DFT results

Calculations on Ni2Ge [P63/mmc] (at 6 GPa) with r2SCAN yield an atomic volume of 11 Å³/atom.
With PBEsol, we obtain for rhombohedral Zn2Sn2C3 [R3m, rhombohedral] a ρ_calc of 6.689 g/cm3, an average nearest-neighbor distance ⟨d_NN⟩ of 2.103 Å, a cell parameter a of 3.529 Å, a lattice constant c of 27.90 Å and a mean distance between the tin site and the 4 closest atoms of 2.207 Å.
Calculations on ZnMnTe2 [C2/m] with MACE-MPA-0 (machine-learned potential) yield a Debye temperature from elastic constants of 220.9 K.
With AM05, we obtain for rhombohedral BiTiO3 [R3m, rhombohedral] a near-Fermi-level density of states (DOS, window half-width ≈ 0.2 eV) of 0.645 states/eV per atom.
With PET-OMat-S (machine-learned potential), we obtain for rhombohedral Ag3Cu3Sn2 [R3m, rhombohedral] a C11 of 117.8 GPa, a C12 of 83.05 GPa, a C13 of 66.26 GPa, a C33 of 124.3 GPa and a C44 of -2.69 GPa.
Calculations on Sr2MnGa2O6 [Cmce] with r2SCAN yield a largest local magnetic moment (spin contribution) of 4.540 μB.
With r²SCAN+rVV10, we obtain for HfSn3S7Se [Pm] a calculated E_gap of 0.2 eV.
Calculations on tetragonal La3FeAl2O9 [P4/mmm, tetragonal] (-3% biaxial strain parallel to (001)) with PBEsol yield a strain perpendicular to the (001) plane of 2.299 %.
With optB86b-vdW, we obtain for CoMn [P-6m2] a near-Fermi-level density of states (DOS, window half-width ≈ 0.2 eV) of 1.350 states/eV per atom and a ⟨v_F⟩ of 3.085 10⁵ m/s.
With LDA, we obtain for tetragonal In3PAs2 [I-4m2, tetragonal] a lowest Γ-point phonon frequency excluding acoustic modes (imaginary reported as negative) of 50.32 cm-1.
With PBEsol, we obtain for rutile vanadium dioxide (at 5 gigapascals) a near-Fermi-level density of states (DOS, window half-width ≈ 0.2 eV) of 0.824 states/eV per atom.
With LDA (VWN), we obtain for PdFe5 [P-6m2] a calculated E_gap of 0.0 eV.
Calculations on CdSnO3 [R32] (-3% biaxial strain in the (0001) plane) with PBEsol yield an average in-plane stress (σ_xx + σ_yy)/2 (tensile > 0) of -9.012 GPa.
With PET-OMAD-S+D3(BJ) (machine-learned potential), we obtain for rhombohedral Mg2AsCl [R3m, rhombohedral] (remark: doubtful: it relaxed to a cell whose proportions differ from the given one's by over 8%) a C44 of 13.07 GPa, a Poisson's ratio (Hill) of 0.386, a longitudinal wave speed c_L in a polycrystal of 3.928 km s⁻¹, a transverse acoustic velocity v_T in polycrystalline form of 1.692 km s⁻¹ and a Debye temperature from elastic constants of 196.9 K.
Calculations on trigonal BaGa2H2 [P-3m1, trigonal] with PET-OMat-S (machine-learned potential) yield an atomic volume of 18 Å³/atom. In experiments on it, the volume is 17.40 Å³/atom (diffraction).
Calculations on Ta2WNbP4 [P3m1] with SevenNet-l3i5 (machine-learned potential) yield a C44 of 163.8 GPa.
Calculations on orthorhombic Nb2Se5 [Pbam, orthorhombic] with r2SCAN (remark: doubtful: the gap is so narrow that the bands may be inverted) yield a conduction-band effective mass of 0.32 m0.
Calculations on monoclinic ordered Zr1.5Ti0.5O3Te [Pm, monoclinic] (+0.8% biaxial strain parallel to (010)) with r2SCAN yield a cell parameter a of 6.195 Å, a b of 3.616 Å, a lattice constant c of 9.198 Å, a ρ_calc of 5.445 g/cm3, an average nearest-neighbor distance ⟨d_NN⟩ of 2.136 Å and a d_min(Te–first shell) of 2.719 Å.
Calculations on Cs3FeF5 [P4/mbm] with r2SCAN yield a largest local magnetic moment (spin contribution) of 3.700 μB.
Calculations on rhombohedral Na2TiMoO6 [R3, rhombohedral] (-1.5% biaxial strain parallel to (0001)) with PBEsol yield a cell parameter a of 5.314 Å, a lattice constant c of 13.54 Å, a ρ_calc of 4.301 g/cm3, an average nearest-neighbor distance ⟨d_NN⟩ of 1.924 Å, a d_min(Na–first shell) of 2.339 Å and a longest Na–X distance (X = first-shell neighbor) of 2.515 Å.
Calculations on rhombohedral YSc2InN4 [R-3m, rhombohedral] (uniaxial strain ∥ [0001]: -2.4%) with r2SCAN yield a calculated E_gap of 1.1 eV.
Calculations on rhombohedral LiNbS3 [R3c, rhombohedral] with PBE (remark: doubtful) yield a static ε_r of 62.
With LDA, we obtain for hexagonal Ti4CoAlN2 [P-6m2, hexagonal] (at 3 gigapascals) a near-Fermi-level density of states (DOS, window half-width ≈ 0.2 eV) of 0.726 states/eV per atom.
Calculations on trigonal PbSi4C4Sn [P3m1, trigonal] (keeping the GeSi4C4Sn lattice) with PBE yield a near-Fermi-level density of states (DOS, window half-width ≈ 0.2 eV) of 0.307 states/eV per atom.
With PET-OMAD-S (machine-learned potential), we obtain for trigonal ordered Cd0.5Zn0.5Se [P3m1, trigonal] an atomic volume of 25 Å³/atom.
With PET-MAD-S 1.6 (machine-learned potential), we obtain for orthorhombic ThTiB4 [Cmmm, orthorhombic] a bulk modulus B_0 of 179 GPa.
With PBEsol, we obtain for tetragonal KYZr2O6 [P4/mmm, tetragonal] a formation energy from the elements of -3.2 eV per atom.
Calculations on monoclinic GaPN2O [Cm, monoclinic] (+1.5% biaxial strain parallel to (001)) with PBEsol yield a longest P–X distance (X = first-shell neighbor) of 1.686 Å and a strain perpendicular to the (001) plane of -0.471 %.
Calculations on trigonal zinc silicon nitride (ZnSiN2) [P3m1, trigonal] with TPSS yield an atomic volume of 11 Å³/atom.
Calculations on BaCaZr2O6 [I-42m] with r2SCAN yield a conduction-band effective mass of 1.00 m0.
With r2SCAN, we obtain for orthorhombic Ag3Cu2NiSn2 [Pmm2, orthorhombic] (-0.75% biaxial strain parallel to (001)) a cell parameter a of 4.468 Å, a b of 5.665 Å, a lattice constant c of 5.114 Å, a ρ_calc of 9.580 g/cm3, an average nearest-neighbor distance ⟨d_NN⟩ of 2.706 Å and a d_min(Cu–first shell) of 2.648 Å.
With PBEsol, we obtain for orthorhombic perovskite barium titanate (at 9 gigapascals) an atomic volume of 12 Å³/atom. In the lab, BaTiO3 (Amm2) at ambient pressure shows a volume of 12.87 Å³/atom (diffraction).